Simulation summary

Crystal & Space group & System & experimental value & Method & Remark & Result \\
\hline
Al$_3$In$_4$Sb$_7$ & Cm, No. 8 & Ge on the Sb site (Ge$_\text{Sb}$) (site 5 of 7), 1-in-21 replacement & - & PBEsol+D3(BJ) & - & calculated maximum gap around the Fermi energy 0.285 eV; calculated E$_{gap}$ (HOMO-LUMO) 0.000 eV \\
ordered W$_{0.5}$Mo$_{0.5}$SSe & C2/m, No. 12 & - & - & vdW-DF3-opt2 & doubtful: it includes the strain energy of another functional's geometry & formation energy per atom -0.80 eV/atom \\
cubic perovskite TaKO$_3$ & - & - & refractive index = 2.2256 (single crystal, at 633 nm, refractive index at 1539 nm) & DFT (PBEsol) & - & threshold energy for strong absorption (10 per micrometer) 2.926 eV; real part of the complex refractive index at 589 nm 2.580; 589 nm extinction coefficient 0.000; real part of the complex refractive index at 193 nm 0.806 \\
(10$\bar{1}$0)-oriented Ni$_3$CoNb$_2$ surface & P6$_3$/mmc, No. 194 & 4.1 Å slab & - & HISS & doubtful: it includes the strain energy of another functional's geometry & surface formation energy 2.20 J/m^2 \\
SrMg2Sn4 & P-1 & - & - & r2SCAN+SOC & - & electronic DOS in a window of about ±0.4 eV centered on the Fermi energy 0.359 states/eV per atom \\
NpTe & Fm-3m & (110) surface, 8.6 Å film & - & r2SCAN+SOC & - & magnetic moment per atom 2.22 μB/atom \\
Mo$_2$VNb & Fm$\bar{3}$m, No. 225 & - & - & PET-MAD-S 1.6 (machine-learned potential) & - & formation energy per atom -0.06 eV/atom \\
D022 InPd$_3$ & - & Sb on the Pd site (Sb$_\text{Pd}$) (site 2 of 2), 16.7% Sb doping & - & hybrid DFT (HSE06) & - & electronic DOS in a window of about ±0.4 eV centered on the Fermi energy 0.299 states/eV per atom \\
(101)-oriented Zn$_4$PtHf$_5$ surface & P4/mmm, No. 123 & 6.5 Å slab & - & DFT (PBEsol) & - & surface formation energy 2.00 J/m^2 \\
FePd$_2$Ni & P4/mmm, No. 123 & - & - & hybrid DFT (HSE06) & - & magnetic moment per atom 1.32 μB/atom \\
(110)-oriented rocksalt SrS surface & - & 8.4 Å slab & - & DFT (PBEsol) & - & surface formation energy 0.87 J/m^2 \\
Zr$_4$HfN$_4$ & I4/m, No. 87 & Ta on the Hf site (Ta$_\text{Hf}$), 1-in-4 replacement & - & DFT (PBEsol) & - & electronic DOS in a window of about ±0.4 eV centered on the Fermi energy 0.385 states/eV per atom \\
W$_2$InKO$_8$ & P$\bar{3}$m1, No. 164 & neutral He interstitial defect (He$_\text{i}$), 36-atom host supercell & - & DD-r2SCANH & - & calculated maximum gap around the Fermi energy 8.538 eV; calculated E$_{gap}$ (HOMO-LUMO) 8.538 eV \\
IrCo5Al2 & Amm2 & neutral Ir vacancy, 32-atom cell, from the pure elements & - & MACE-MPA-0 (machine-learned potential) & doubtful: the cells may differ in a second way, such as a distortion that only some of them made, so their differences needn't come from the stated change & formation energy 1.93 eV \\
(110)-oriented ordered In$_{0.5}$Ga$_{0.5}$As$_{0.5}$Sb$_{0.5}$ surface & P222$_1$, No. 17 & 17.3 Å slab & - & HSE12+SOC & - & ionization energy 4.97 eV \\
GaPd$_2$Mg & P4/mmm, No. 123 & Cd on the Ga site (Cd$_\text{Ga}$), 1-in-8 replacement & - & PET-MAD-S 1.6 (machine-learned potential) & doubtful: it relaxed to a cell whose proportions differ from the given one's by over 8% & energy of substitution 0.29 eV \\
IrP$_2$ & P2$_1$/c, No. 14 & Sb on the P site (Sb$_\text{P}$) (site 2 of 2), 6.25% Sb doping & undoped IrP2 (arsenopyrite, P21/c): optical gap = 1.0 eV (powder, 295 K, approximate, diffuse reflectance) & TM & - & calculated maximum gap around the Fermi energy 0.503 eV; calculated E$_{gap}$ (HOMO-LUMO) 0.503 eV \\
GaNiV$_4$ & Cmmm, No. 65 & - & - & hybrid DFT (HSE06) & doubtful: it includes the strain energy of another functional's geometry & formation energy per atom -0.28 eV/atom \\
(11$\bar{2}$0)-oriented NiHfP surface & P6$_3$/mmc, No. 194 & 3.7 Å slab & - & MS-PBEl & - & work function 4.00 eV \\
(010)-oriented Al$_2$In$_3$NP$_4$ surface & Cm, No. 8 & 7.8 Å slab & - & DFT (r2SCAN) & - & surface formation energy 0.83 J/m^2 \\
La3Pt2Cu4 & C2/m & (001) surface, 8.0 Å film & - & DFT (r2SCAN) & - & surface formation energy 1.01 J/m^2 \\
Sc$_8$P$_3$Te$_3$S & R$\bar{3}$m, No. 166 & neutral interstitial P (P$_\text{i}$), 30-atom host supercell & - & r2SCAN+rVV10 & - & electronic DOS in a window of about ±0.4 eV centered on the Fermi energy 0.445 states/eV per atom \\
ordered Zr$_{0.6}$Ti$_{0.4}$S$_2$ & P$\bar{1}$, No. 2 & N on the S site (N$_\text{S}$) (site 3 of 5), 1-in-20 replacement & - & r2SCAN+D3(BJ) & - & lattice parameter a 3.562 angstrom; length of lattice vector b 6.730 angstrom; unit-cell parameter c 13.58 angstrom; avg. dopant–NN distance (3 neighbors) 2.051 angstrom; relative change in volume per atom -2.586 % \\
HfIrSb & P-42m & - & - & DFT (PBEsol) & - & elastic stiffness constant C$_{33}$ 236.5 GPa; elastic stiffness constant C$_{44}$ 62.30 GPa; polycrystalline Poisson's ratio ν (Hill average) 0.317; longitudinal sound speed in the polycrystalline material 4.318 km s⁻¹; polycrystalline shear wave velocity 2.237 km s⁻¹; Debye temperature from elastic constants 270.0 K \\